At the r2SCAN+D3(BJ) level, α-bismuth monoiodide (under +3.6% shear between [010] and [100]) shows a mean NN distance of 3.073 Å, a shortest Bi–neighbor distance in the first coordination shell of 3.021 Å and a largest Bi–ligand distance in the first coordination shell of 3.136 Å.
At the SevenNet-0 (machine-learned potential) level, W3Nb (space group P4/mmm, no. 123) shows a C44 of 47.87 GPa, a Poisson's ratio ν_H in the Hill approximation of 0.421, a longitudinal acoustic velocity (polycrystalline average) of 4.688 km/s, a shear sound speed (polycrystalline) of 1.728 km/s and a Debye temperature from elastic constants of 229.1 K.
According to HSE06@PBE, Ca3SrF8 (space group Pm-3m, no. 221) ([111] axis strained by +3%, remaining dimensions unchanged) has a theoretical smallest valence-to-conduction band gap at the same k-point of 9.148 eV.
According to PBEsol+D3, thortveitite-type cadmium pyroarsenate (space group C2/m, no. 12) (uniaxial strain ∥ [001]: -1.2%) has a theoretical energy gap of 1.59 eV.
According to GGA-PBE, Nb2ZrHfO8 (space group Pmm2, no. 25) (remark: doubtful: the average over energy may be far from the value at the Fermi level itself, and can even change the other way) has a near-Fermi-level density of states (DOS, window half-width ≈ 0.4 eV) of 0.486 states/eV per atom.
At the PBE0@PBE level, A-lanthana shows a theoretical energy gap of 6.47 eV. Experimentally, it has a band gap of 6.0 eV.
According to r²SCAN, Ni7Hf4Ge6 (space group Im-3m, no. 229) (+1.5% (001) biaxial strain) has a near-Fermi-level density of states (DOS, window half-width ≈ 0.4 eV) of 0.718 states/eV per atom, a total energy per atom referenced to zero strain of 4.515 meV atom⁻¹ and a ⟨σ_∥⟩ (tension positive) of 3.441 GPa.
According to PET-OMat-S (machine-learned potential), HgCd3S3Se (space group P3m1) has a V/N of 27.3 Å³/atom.
According to GGA-PBEsol, AgMo (space group R-3m, no. 166) has a near-Fermi-level density of states (DOS, window half-width ≈ 0.2 eV) of 0.741 states/eV per atom and a mean magnitude of the group velocity on the Fermi surface of 6.028 10⁵ m/s.
According to PET-OMAD-S (machine-learned potential), GaInAsSb (space group P3m1) has a bulk elastic modulus of 51 GPa.
According to MS2, MgCaAsI (space group Pmm2, no. 25) has a theoretical energy gap of 1.47 eV.
According to GGA-PBE, Ru2BaSrO6 (space group Fm-3m, no. 225) (at 8 GPa) has an a-axis lattice constant of 7.889 Å, a calculated density of 7.076 g/cm³, a mean NN distance of 2.136 Å, a shortest O–neighbor distance in the first coordination shell of 1.972 Å, a largest O–ligand distance in the first coordination shell of 1.972 Å and a volume strain ε_V of -4.312 %.
At the GGA-PBEsol level, AlGa3N3P (space group Cm, no. 8) shows a near-Fermi-level density of states (DOS, window half-width ≈ 0.2 eV) of 0.025 states/eV per atom.
According to DFT-LDA, D0a Ni3Nb (remark: doubtful: it includes the strain energy of another functional's geometry) has a heat of formation of -0.35 eV atom⁻¹. Experiment gives it a formation enthalpy of -127.2 kJ/mol (powder, calorimetry).
At the r²SCAN level, Ti2HfBaO7 (space group Imma, no. 74) (at 16 GPa) shows an a-axis lattice constant of 6.739 Å, a cell length b of 7.223 Å, a length of lattice vector c of 10.31 Å, a calculated density of 6.926 g/cm³, a mean NN distance of 1.973 Å and a shortest Ti–neighbor distance in the first coordination shell of 1.816 Å.
At the PET-MAD-S 1.6 (machine-learned potential) level, La2Ni7 (space group R-3m) shows a V/N of 14.6 Å³/atom. Measurements on La2Ni7 (P63/mmc) find a volume of 15.21 Å³/atom (diffraction).